Simulation summary

Crystal, Symmetry, System, Method, Calculated band gap [eV], measured
CaHgGe, "Pnma, No. 62", -, SCAN, 0.0, -
A15 Ta3Au, "Pm-3n, No. 223", -3% biaxial strain parallel to (111), r²SCAN, 0.0, "unstrained Ta3Au (A15, Pm-3n): band gap = 0 eV (a metal, no gap)"
Mg2HgZnS4, R3m, -, HSE, 2.2, -
C29H23OP, "Cc, No. 9", P = 0.5 GPa, DD-r2SCANH, 5.9, -
C4H10N2O4, "P2_12_12_1, No. 19", -0.5% biaxial strain parallel to (001), DD-RSH-CAM, 9.7, "unstrained C4H10N2O4 (P212121): optical gap = 5.1 eV (single crystal, UV-vis absorbance and diffuse reflectance edge)"
ZnMoN2, "P6_3mc, No. 186", -, HSE, 0.6, -
CdGeCl4, "C2/m, No. 12", -, GW (G₀W₀@HSE06), 4.9, -
MgPb3TeS2Se, "P1, No. 1", P = 0.5 GPa, GGA-PBEsol, 0.3, -
NbW2MoTe8, "P3m1, No. 156", -, MS0, 0.0, -
C14H14Cl2N2OZn, "P-1, No. 2", -, GW (G₀W₀@PBEsol), 3.8, -
ordered AgAlS0.5Te1.5, "P1, No. 1", P1 atomic arrangement with 50% mixed pairs, HSE, 2.1, -
ScPbIO6, "P312, No. 149", -, MS-B86bl, 2.1, -
Co6SiSb, "P4/mmm, No. 123", -2.25% uniaxial deformation along [001], GGA-PBEsol, 0.0, -
SrMoS4, I41/amd, -, optB88-vdW, 0.9, -
Ru4Co5Ni, "P-6m2, No. 187", -, GGA-PBEsol, 0.0, -
Ga2Sc3N5, C2/m, +3% biaxial strain in the (010) plane, HSE, 2.3, -
ordered Hf0.25Zr0.75CoPtIn, "P-43m, No. 215", -, PBEsol+DMFT, 0.0, -
Cu2CrGeSe4, "I-42m, No. 121", -3% biaxial strain parallel to (001), r²SCAN, 0.0, -
alpha-cristobalite GeO2, P41212, "+2.4% biaxial strain in the (100) plane, other dimensions held", HSE, 5.5, "unstrained GeO2 (rutile, P42/mnm): band gap = 4.68 eV"
rock-salt InAs, -, constrained to the InP lattice, HSEsol, 0.0, "unstrained InAs (phase not stated): band gap = 0.36 eV (direct, approximate value)"
ScTaMoIr, "F-43m, No. 216", constrained to the TiTaMoIr lattice, r2SCAN+SOC, 0.0, -
VRh, "Cmmm, No. 65", -0.75% uniaxial deformation along [010], DFT-LDA, 0.0, -
MnPdP, Pmmn, spins parallel, GGA-PBEsol, 0.0, -
GaAl5As4Sb2, "P3m1, No. 156", [0001]–[1-100] shear strain: +5.4%, HSE, 0.6, -
Cu2Al3, "P-3m1, No. 164", -, MN15-L, 0.0, -
PdSBr, "C2/m, No. 12", -, evGW@r2SCAN, 2.0, -
rock-salt YN, Fm-3m, -1.5% biaxial strain in the (111) plane, evGW0@r2SCAN, 0.8, unstrained YN (Fm-3m): band gap = 1.5 eV
CoAgInSb, "P2/m, No. 10", -, DFT-LDA, 0.0, -
Ba2ReNiO6, "Fm-3m, No. 225", constrained to the Ba2UNiO6 lattice, PBEsol+DMFT, 0.0, -
LaYO3, "Imma, No. 74", -1% biaxial strain parallel to (100), GGA-PBEsol, 3.9, -
C6H6N4O2, P-1, +1.5% biaxial strain in the (001) plane, HSE06+D3, 4.0, -
V2Cr2Al5, Immm, -, optPBE-vdW, 0.0, -